DFT results

Formula & Method & Cell volume per atom [Å3/atom] & experiment \\
\hline
B2 plutonium monoselenide & r²SCAN & 23.2 & PuSe (Fm-3m): volume = 24.05 Å³/atom (diffraction) \\